First-principles data

Ca4Pd3Ga (space group Pmm2) was studied in r²SCAN, where its ε1 at 633 nm equals -6.3 and its Im(ε) at 633 nm equals 13.
Within r²SCAN, monoclinic RbNa2ZrF8 (space group P2/m, monoclinic) is found to have a hole effective mass at 19° from [101] of 30 m0.
Within r²SCAN, cubic Ra2AmIrO6 (space group Fm-3m, cubic) is found to have a R at λ = 450 nm of 14 %, a R at λ = 550 nm of 8 %, a R at λ = 633 nm of 1 % and a R at λ = 650 nm of 0.0 %.
Within r²SCAN, monoclinic NaLi3Th2Se6 (space group C2/m, monoclinic) is found to have a Vzz at the Na nucleus of 0.21 ×10²¹ V/m², an EFG asymmetry (Na) of 0.11, a magnitude of the Na quadrupole coupling constant of 0.533 MHz, a highest ν_NQR(Na) of 0.267 MHz, a Vzz at the Th nucleus of 9.63 ×10²¹ V/m² and an EFG asymmetry (Th) of 0.44.
HfZr2Ni4As4 (space group Pm) was studied in r²SCAN (remark: metallic, and in good metals electrons carry most of the heat), where its K/μ equals 2.14, its vl equals 5.30 km/s, its vt equals 2.84 km/s, its Debye sound velocity vD equals 3.18 km/s, its TD equals 375 K and its theoretical minimum κL equals 0.96 W/(m·K).
Within r²SCAN, monoclinic Mg2Al5 (space group C2/c, monoclinic) is found to have a ħω_p of 8.10 eV, an rms electron group velocity at EF of 10.9 ×10⁵ m/s, a product of resistivity and mean free path of 8.78 ×10⁻¹⁶ Ω m², a lowest free-carrier plasma energy of 7.51 eV, a ħω_p (max) of 8.52 eV and a best-axis ρλ of 7.95 ×10⁻¹⁶ Ω m².
Within r²SCAN, monoclinic Sc6P2S3 (space group C2/m, monoclinic) is found to have a formation energy per atom of -1.81 eV per atom.
monoclinic CdZnSe2 (space group Cm, monoclinic) was studied in HSE, where its theoretical minimum direct energy gap equals 1.85 eV, its theoretical E_gap with SO coupling equals 1.73 eV and its theoretical SOC-corrected minimum direct gap equals 1.73 eV. As measured, CdZnSe2 (alloy, F-43m) has a band gap of 2.1 eV (experimental value quoted from Adachi's 2009 compilation).